Computed values

We ran an optimally tuned hybrid (PBE-based) on the sodium calcium lanthanum sulfide NaCa<sub>2</sub>LaS<sub>4</sub> [Cmmm] and found that its tuned share of exact exchange at short range is 35.3 % and its spread of the Wannier function that it's tuned on is 2.35 Å².
We ran r2SCAN+U+rVV10 on LaFeI5Br [P1] and found that its energy of formation is -1.02 eV/atom.
We ran r2SCAN on the Fe-Ni-Pd compound Fe<sub>2</sub>NiPd [I4/mmm] and found that its energy of formation is -0.09 eV/atom.
We ran r2SCAN+rVV10 on KCuP<sub>2</sub>S<sub>6</sub> [P1] and found that its density is 2.75 g/cm³, its energy above competing phases is 5 meV/atom and its cohesive energy is 3.61 eV/atom.
We ran HSE06 on the cerium copper silicide CeCuSi<sub>2</sub> [Cmcm] and found that its theoretical band gap is 0.00 eV.
When KPO<sub>2</sub>F<sub>2</sub> (potassium difluorophosphate) [Pnma] is calculated with PBE0, the volume is 16.5 Å³/atom. In experiments on it, the volume is 15.87 Å³/atom (diffraction).
When Ba2VCl6 [Fm-3m] is calculated with PBE, the energy of formation is -2.08 eV/atom.
When the titanium iridium boride Ti<sub>8</sub>Ir<sub>3</sub>B<sub>6</sub> [Cmmm] is calculated with r2SCAN, the net moment is 0.00 μB/atom.
When Rb2AgTmCl6 [Fm-3m] is calculated with r2SCAN+rVV10, the energy of formation is -2.17 eV/atom.
We ran HSE06 on Ti<sub>2</sub>SeS<sub>5</sub> [Pm] and found that its theoretical least direct gap is 1.09 eV, its density is 3.36 g/cm³ and its energy above competing phases is 28 meV/atom.
We ran r2SCAN+U on gamma-manganese(III) oxyhydroxide and found that its largest atomic moment is 3.31 μB, its magnetisation is 0.00 T and its lead of parallel spins over the best other order is -7 meV per magnetic atom.
We ran HSE06 on TlPtAuS2 [Pnma] and found that its theoretical least direct gap is 0.85 eV.
When the lanthanum iridium boride LaIr<sub>4</sub>B<sub>4</sub> [P4<sub>2</sub>/n] is calculated with PBE, the net moment is 0.00 μB/atom.
When Th(SO<sub>4</sub>)(SeO<sub>3</sub>) [Pmn2<sub>1</sub>] is calculated with HSE06 with spin-orbit coupling, the theoretical band gap is 6.43 eV.
We ran r2SCAN on RbCuC2 [P4/mmm] and found that its electronic permittivity by r2SCAN is 3.62.
When ThTiAsH [P4/nmm] is calculated with PBEsol, the energy of formation is -0.89 eV/atom.
When the nickel zinc gallium phosphide Ni<sub>4</sub>ZnGaP<sub>2</sub> [Pm] (spin-restricted) is calculated with r2SCAN, the shear modulus is 70 GPa and the Young's modulus is 182 GPa.
We ran r2SCAN on the titanium tantalum carbide Ti<sub>3</sub>TaC<sub>4</sub> [I4/mmm] and found that its net moment is 0.00 μB/atom.
When YRhIn5 [P4/mmm] is calculated with PBE, the net moment is 0.00 μB/atom.
When MnRh [Pm-3m] is calculated with r2SCAN (remark: the magnetic order is undecided), the net moment is 0.00 μB/atom.
When LiClO<sub>4</sub>·H<sub>2</sub>O [C2] is calculated with r2SCAN+rVV10, the density is 1.96 g/cm³ and the cohesive energy is 3.22 eV/atom.
We ran HSE06 on Cs2AgSb [Cmcm] and found that its theoretical least direct gap is 1.75 eV.
When the scandium aluminum oxide ScAl<sub>3</sub>O<sub>6</sub> [R3] is calculated with r2SCAN, the energy of formation is -3.39 eV/atom.
When the sodium bismuth copper oxide NaBiCu<sub>2</sub>O<sub>4</sub> [P4/nmm] is calculated with r2SCAN, the density is 6.38 g/cm³, the energy above competing phases is 27 meV/atom and the cohesive energy is 3.91 eV/atom.